First-principles data

We ran r2SCAN on Li3H3I2ClBr3 [Cm] and found that its static εr is 5.0.
When KLaGe2O6 [Imm2] is calculated with PBEsol (remark: doubtful), the static εr is 31.0.
We ran PBEsol on BeHgZnS3 [Imm2] ((100) in-plane biaxial strain of -0.75%) (remark: doubtful) and found that its static εr is 13.2.
When NaBiF4 [I41/amd] (in the unit cell of AgBiF4) is calculated with PBEsol, the static εr is 36.5.
When SrCaPb2O6 [Pmc21] (on the lattice of SrCaTi2O6) is calculated with r2SCAN, the static εr is 17.5.
When MgSeO4 [I-4] ((001) in-plane biaxial strain of +1.5%) is calculated with PBEsol, the static εr is 3.8.
When CdGa4P4S [R3m] is calculated with r2SCAN, the static εr is 11.1.
We ran r2SCAN on Ga6ScAlO12 [R-3] and found that its static εr is 20.9.
When Na7BiO6 [R3] is calculated with r2SCAN+D3(BJ)-ATM, the static εr is 8.3.
When RbLi2BiBrCl5 [P1] is calculated with PBEsol, the static εr is 9.1.
We ran PBEsol on ordered AlAs0.4P0.6 [R3m] ((0001) in-plane biaxial strain of -1.5%) and found that its static εr is 10.8.
We ran N12 on Na2ZnSiSe4 [I-42m] and found that its static εr is 12.0.
We ran PBEsol on K2HfTeO6 [Fm-3m] (-1.2% uniaxial strain along [001]) and found that its static εr is 17.1.
We ran r2SCAN on Ba2CdH6 [Fm-3m] and found that its static εr is 20.4.
When Mg4ZnCdO6 [C2/m] is calculated with PBEsol, the static εr is 16.6.
We ran r2SCAN on MgGa2SiO6 [R3] and found that its static εr is 11.8.
We ran r2SCAN on ordered SrSe0.5Te0.5 [R-3m] and found that its static εr is 10.6.
We ran r2SCAN on Al4SiC4 [P63mc] and found that its static εr is 14.5.
When Li2MgI4 [Cmmm] (in the unit cell of Li2CdI4) is calculated with r2SCAN+D3(BJ), the static εr is 11.5.
When RbScIn2I6 [R3] (in the unit cell of RbYIn2I6) is calculated with PBEsol, the static εr is 12.4.
When Cs2Ba2AsSb [P4mm] (at a pressure of 2 GPa) is calculated with r2SCAN, the static εr is 12.5.
When Rb2SF4Br2 [I4/mmm] is calculated with PBEsol, the static εr is 14.9.
We ran r2SCAN on Sr2CaWO6 [C2/m] and found that its static εr is 23.9.
We ran r2SCAN on SrPtSe6 [P-1] (remark: doubtful) and found that its static εr is 10.9.
We ran PBEsol on BaSrSn2N4 [I-4] (-0.5% [110] uniaxial strain) (remark: doubtful) and found that its static εr is 17.1.
When zircon-type HfSiO4 is calculated with r2SCAN, the static εr is 11.6. When it is measured, the static permittivity is 9.71 (powder, LCR meter at 1 MHz).
When Cd2Zn2Se3Te [C2] is calculated with r2SCAN (remark: doubtful), the static εr is 10.3.
We ran r2SCAN on ordered Hg0.2Zn0.8S [I-4] ((001) in-plane biaxial strain of +0.8%) and found that its static εr is 10.4.
When Sr2YAuO6 [Fm-3m] is calculated with r2SCAN (remark: doubtful: two programs disagree under PBEsol), the static εr is 43.8.
We ran r2SCAN on Cd4SiGeO8 [F-43m] (in the unit cell of Zn4SiGeO8) and found that its static εr is 7.8.
We ran PBEsol on La2Se2HF [P-6m2] and found that its static εr is 16.3.
We ran PBEsol on ZnIn2Te4 [P-42m] (remark: doubtful) and found that its static εr is 13.9.